Computed values

Crystal, Symmetry, Case, Theory, Magnetic moment [μB/atom], experimental value
Cr5Te8, "C2/m, No. 12", +2% (001) biaxial strain, DFT (PBEsol), 0.64, "unstrained CrTe1.6 (alloy, C2/m): saturation moment per atom = 0.9231 μB (saturation magnetization)"
SrFeSnBi, I4/mmm, on the lattice of SrFePbBi, r2SCAN meta-GGA, 0.00, -